Computed values

| formula | space group | case | functional | remark | result | experiment |
|---|---|---|---|---|---|---|
| ReWS2Se2 | Pm | - | MACE-MPA-0 (machine-learned potential) | doubtful: it includes the strain energy of another functional's geometry | ΔH$_{mix}$ relative to WSSe (R3m) and ReSSe (R3m) -27.50 meV/atom | - |
| Mo1 S3 Se3 W2 | Cm, #8 | atomically thin sheet, 2-layer stack | SCAN | doubtful | E$_{vac}$ − E$_{VBM}$ 5.6 eV | - |
| ordered TaTeSe$_{0.5}$S$_{0.5}$ | P3m1, #156 | - | r²SCAN | doubtful: it includes the strain energy of another functional's geometry | ΔH$_{mix}$ relative to Ta$_{2}$Se$_{3}$S (P3m1) and Ta$_{2}$Te$_{3}$S (P3m1) 4.344 meV/atom | - |
| ordered In$_{0.5}$Al$_{0.5}$P$_{0.5}$Sb$_{0.5}$ | R3m, #160 | neutral antisite Sb on the P sublattice, 28-site supercell | GGA-PBE | - | near-Fermi-level density of states (DOS, window half-width ≈ 0.4 eV) 0.401 states/eV per atom | - |
| Hf1 Li2 O3 | C2/c, #15 | (010)-oriented surface, t$_{film}$ = 4.5 Å | HSE06@PBE | - | calculated E$_{g}$ (direct) 3.603 eV | - |
| KF | - | (110) film, about 11 Å thick, with Na for the outermost K | GGA-PBEsol | - | calculated E$_{g}$ (direct) 4.731 eV | - |
| ordered Zn$_{0.5}$Cd$_{0.5}$Ga$_{0.5}$Al$_{1.5}$O$_{4}$ | R3m, #160 | neutral antisite Zn on the Al sublattice, 28-site supercell | r²SCAN | - | calculated maximum bandgap in the neighbourhood of the Fermi energy 3.250 eV; calculated HOMO-LUMO gap 0.000 eV | - |
| BeCo | Pm-3m | - | PBE+rVV10L | - | magnetic moment per atom 0.2 μB per atom | - |
| K2TaNbO6 | P4/mmm | Cl substituting for O (next to 2 Ta), 1 in 18 | optB88-vdW | doubtful | total magnetization of the cell 0.117 Bohr magnetons; largest local spin magnetic moment μ$_{spin}$ 0.031 Bohr magnetons | - |
| GaAlSb2 | R3m | - | GGA-PBE | - | unit-cell edge length a 4.395 Å; lattice parameter c 21.52 Å; ρ 4.709 g/cm3; nearest-neighbor distance averaged over all atoms 2.690 Å; smallest interatomic separation 2.689 Å | - |
| Y2ZnSe4 | Fd-3m | Zr substituting for Y, 12.5% Zr | LDA | - | calculated HOMO-LUMO gap 0.000 eV | - |
| γ-Ni | - | (001)-oriented surface, t$_{film}$ = 3.5 Å | LDA | - | magnetic moment per atom 0.7 μB per atom | - |
| γ-SnF$_{2}$ | - | (001)-oriented surface, t$_{film}$ = 6.1 Å | PBE0@PBE | - | E$_{vac}$ − E$_{VBM}$ 6.7 eV | - |
| Cd2SeTe | P3m1 | (11-20) surface, 8.8 Å film | HSEsol | - | calculated electronic band gap 2.4 eV | - |
| ordered Rb$_{0.5}$Na$_{0.5}$O$_{3}$ | I222, #23 | - | PBE+D3(BJ) | doubtful: it includes the strain energy of another functional's geometry | formation energy from the elements -0.6 eV atom⁻¹ | - |
| GeFe2O4 | Fd-3m | - | GGA-PBE | - | near-Fermi-level density of states (DOS, window half-width ≈ 0.4 eV) 0.480 states/eV per atom; spin polarization around the Fermi energy -98.49 %; largest local spin magnetic moment μ$_{spin}$ 3.436 Bohr magnetons | ordered moment 4.05 μB (for Fe, 1.8 K, neutron powder diffraction) |
| ordered Ge$_{0.5}$Si$_{0.5}$O$_{2}$ | Cmmm, #65 | (100)-oriented surface, t$_{film}$ = 12.3 Å | r²SCAN | - | E$_{vac}$ − E$_{VBM}$ 8.5 eV | - |
| ordered Si$_{0.625}$Ge$_{0.375}$ | P-43m, #215 | - | SevenNet-0 (machine-learned potential) | - | mean atomic volume 22 Å3/atom | - |
| h-TiAl$_{2}$ | - | (010)-oriented surface, t$_{film}$ = 18.1 Å | r²SCAN | - | vacuum work function 4.4 eV | - |
| Co4 Rh1 | I4/m, #87 | - | GGA-PBEsol | doubtful | near-Fermi-level density of states (DOS, window half-width ≈ 0.2 eV) 1.294 states/eV per atom; spin polarization around the Fermi energy -52.05 % | - |
| InGa4As5 | Imm2 | (100) surface, 8.3 Å film | GGA-PBE | - | E$_{vac}$ − E$_{CBM}$ 3.9 eV | - |
| Hg3 In1 | Pmmn, #59 | (100)-oriented surface, t$_{film}$ = 8.5 Å | GGA-PBE | - | nearest-neighbor distance averaged over all atoms 3.310 Å; geometric slab thickness excluding atomic radii 6.376 Å; smallest interatomic separation 3.276 Å | - |
| Br4 Cl2 F6 Ti3 | C2/m, #12 | - | PBE+D3(BJ) | - | formation energy from the elements -2.4 eV atom⁻¹ | - |
| ordered Zr$_{0.25}$Ti$_{0.75}$O$_{2}$ | C222, #21 | neutral vacancy on the O sublattice (site 1 of 3), 36-site supercell, all Δμ = 0 relative to the elemental phases | MACE-MPA-0 (machine-learned potential) | - | E$_{f}$ 4.7 eV | - |
| Li4Mg3Cd | R-3m | Au substituting for Mg (14-fold site), 8.33% Au | LDA | - | near-Fermi-level density of states (DOS, window half-width ≈ 0.4 eV) 0.358 states/eV per atom | - |
| monoclinic HfO$_{2}$ | P2$_{1}$/c, #14 | neutral vacancy on the Hf sublattice, 24-site supercell | GGA-PBE | doubtful: the moment doesn't fit the electron count, so bands are partly filled on this k-mesh | total magnetization of the cell 2.135 Bohr magnetons; largest local spin magnetic moment μ$_{spin}$ 0.676 Bohr magnetons | - |
| Mo3 Nb1 Se8 | Imm2, #44 | W on the Mo site (site 2 of 2), 1-in-6 replacement | SevenNet-l3i5 (machine-learned potential) | doubtful: it includes the strain energy of another functional's geometry | ΔE$_{sub}$ 0.4 eV | - |
| C | - | substitutional B in a sheet, doped with 12.5% boron, biaxially strained in-plane by +2% | LDA | - | calculated HOMO-LUMO gap 0.000 eV | - |
| Cu1 S1 Se1 Zn1 | P3m1, #156 | (11-20)-oriented surface, t$_{film}$ = 5.7 Å | GGA-PBEsol | - | vacuum work function 5.7 eV | - |
| ordered W$_{0.5}$Mo$_{0.5}$ | Cmmm, #65 | (010)-oriented surface, t$_{film}$ = 9.0 Å | GGA-PBEsol | doubtful: it includes the strain energy of another functional's geometry | specific surface energy 3.4 J/m^2 | - |
| Al2 Ge1 O7 Si1 | Cm, #8 | (010)-oriented surface, t$_{film}$ = 11.8 Å | GGA-PBE | doubtful: it includes the strain energy of another functional's geometry | specific surface energy 1.7 J/m^2 | - |
| Ge1 Si1 Ti1 | P2$_{1}$/c, #14 | (010)-oriented surface, t$_{film}$ = 7.3 Å | GGA-PBE | doubtful: it includes the strain energy of another functional's geometry | specific surface energy 1.8 J/m^2 | - |